Computed values

DFT (PBEsol) predicts that Ca1 Pb4 S1 Se4 (I4/m) (remark: doubtful) has a one-third of the trace of the high-frequency dielectric tensor of 15.96 and an isotropically averaged refractive index n(λ → ∞) of 3.995.
hybrid DFT (HSE06) gives Ga2 Sc3 Zn1 (P4/mmm) a mean density of states in a window of roughly ±0.2 eV centred on EF of 0.396 states/eV per atom.
DFT (r2SCAN) predicts that Li1 Na1 Se1 (F-43m) has a cell volume per atom of 22.2 Å³/atom.
optB88-vdW predicts that AgCuCo2O4 (P-6m2) (remark: doubtful: it includes the strain energy of another functional's geometry) has an E_form of -1.06 eV/atom.
rev-vdW-DF2 gives Sn3Si5 (R3m) a single-crystal elastic constant C33 of 129.8 GPa, a single-crystal elastic constant C44 of 36.23 GPa, a Poisson's ratio (Voigt–Reuss–Hill average) of 0.227, a HV (empirical estimate) of 6.049 GPa, a longitudinal acoustic velocity (polycrystalline average) of 5.356 km/s and an isotropic aggregate VS of 3.184 km/s.
DFT (LDA) gives Cd1 In2 Ni9 (P-3m1) a mean density of states in a window of roughly ±0.4 eV centred on EF of 1.304 states/eV per atom, a spin polarization P close to the Fermi level of -28.90 % and a largest single-site spin moment (m_max) of 0.304 μ_B.
DFT (PBEsol) predicts that alpha-Sn (Fd-3m) (-0.5% biaxial strain in the (110) plane) has a cell volume per atom of 34.8 Å³/atom. In the lab, unstrained Sn (Fd-3m) shows a volume of 34.19 Å³/atom (diffraction).
hybrid DFT (HSE06) predicts that SnSi3 (Pmmn) (-2.25% biaxial strain in the (010) plane, other dimensions held) has a calculated min. direct gap of 0.721 eV, an E(ε) − E(0) of 15.26 meV atom⁻¹ and a mean in-plane stress (negative in compression) of -4.870 GPa.
DFT (PBEsol) gives CuHg2AlSe4 (I-4) a calculated band-gap energy of 0.00 eV.
PET-MAD-S 1.6 (machine-learned potential) gives Ga1 Si1 Sr1 (I41md) a B0 of 53 GPa.
DFT (PBEsol) gives Br3 Cl1 Li2 Mg1 (Amm2) an electron band mass of 0.34 m0.
r²SCAN+SOC gives Au1 Nb6 Ta1 (Pm-3) (remark: doubtful: the average over energy may be far from the value at the Fermi level itself, and can even change the other way) a mean density of states in a window of roughly ±0.2 eV centred on EF of 1.270 states/eV per atom.